Calculated properties

## Mg₄IrRhSn₂ in P6̄m2
rVV10 results
volume: 19.9 Å³/atom

## RhAg₄ in I4/m, -2.4% [001] uniaxial strain
BLYP results
volume: 18.2 Å³/atom

## Hf₂VS₃Se₃ in P3m1
r2SCAN+rVV10 results
volume: 22.1 Å³/atom

## ordered NbSe₁.₅Te₀.₅ in P6̄m2
r2SCAN+rVV10 results
volume: 23.6 Å³/atom

## MnAlF₅ in Immm, +1.6% (100) biaxial strain
GGA-PBEsol results
volume: 12.5 Å³/atom
expt.: unstrained MnAlF5 (Cmcm): volume = 12.03 Å³/atom (diffraction)

## Ba₃MgO in Pm3̄m, +2% (001) biaxial strain
SevenNet-0 (machine-learned potential) results
volume: 36.6 Å³/atom

## Ti2HgBr4 in C2/m
r²SCAN results
volume: 29.5 Å³/atom

## ordered Ba₂Zn₀.₅Cd₀.₅ in P2/m
HSE results
volume: 46.5 Å³/atom

## Zn₂Ga₂O₅ in R3m
DFT-LDA results
volume: 10.6 Å³/atom

## SiP in R3m, +1% [11̄00] uniaxial strain
rev-vdW-DF2 results
volume: 20.6 Å³/atom
expt.: unstrained SiP (Cmc21): volume = 20.64 Å³/atom (293 K, diffraction)

## ZnPdCu₂ in P4/mmm
r²SCAN results
volume: 12.8 Å³/atom

## Nb₁₀CoRh in C2/m
GGA-PBEsol results
volume: 16.5 Å³/atom

## KAg₂InCl₆ in R3̄
PET-OMAD-S+D3(BJ) (machine-learned potential) results
volume: 26.1 Å³/atom

## Cs₂HgSe in Fm3̄m
vdW-DF results
volume: 40.8 Å³/atom

## BiSeCl in Pmmn
r2SCAN+D3(BJ) results
volume: 29.8 Å³/atom

## NaGaSi in P4/nmm
PET-OMAD-S (machine-learned potential) results
volume: 20.7 Å³/atom

## Zn4SSe2Te in Cm
r²SCAN results
volume: 23.2 Å³/atom

## CsAuTeSe2 in C2/c
OFR2 results
volume: 32.8 Å³/atom

## hexagonal LiO in P6₃/mmc
PET-OMAD-S+D3(BJ) (machine-learned potential) results
volume: 7.6 Å³/atom
expt.: volume = 8.37 Å³/atom (diffraction)

## Hf₂GaAs₃ in P4̄m2
SevenNet-0 (machine-learned potential) results
volume: 18.9 Å³/atom

## Pb2O3 in P21/c, +3% uniaxial strain along [100]
r2SCAN+rVV10 results
volume: 15.5 Å³/atom
expt.: unstrained Pb2O3 (P21/c): volume = 15.28 Å³/atom (diffraction)

## ordered Mn₂FeGe₀.₅Si₀.₅ in P4̄m2, 4 GPa
r²SCAN results
remark: doubtful
volume: 11.5 Å³/atom

## Zr₆Ge₂Al in P6̄2m
SCAN results
volume: 20.5 Å³/atom

## SrMgSi in Pnma
GGA-PBEsol results
volume: 24.6 Å³/atom

## ordered Hg₀.₂Zn₀.₈Se₀.₈Te₀.₂ in Imm2
DFT-LDA results
volume: 24.1 Å³/atom

## LaCo₂Ge₂ in I4/mmm
MACE-MPA-0 (machine-learned potential) results
volume: 17.2 Å³/atom

## LaYPtCu in Amm2
HSE results
volume: 23.8 Å³/atom

## ordered Cs₀.₅Rb₀.₅AgSe in P4mm
r2SCAN+D3(BJ) results
volume: 28.8 Å³/atom

## SrAl₂GaGe in Imm2
GGA-PBEsol results
volume: 21.5 Å³/atom

## Sr2CuRuFe2Si4 in C222
GGA-PBEsol results
remark: doubtful
volume: 16.8 Å³/atom

## Sn₃S₅Se in R3
r2SCAN+rVV10 results
volume: 23.7 Å³/atom

## YGaOSe₂ in P4/nmm
HSE results
volume: 19.4 Å³/atom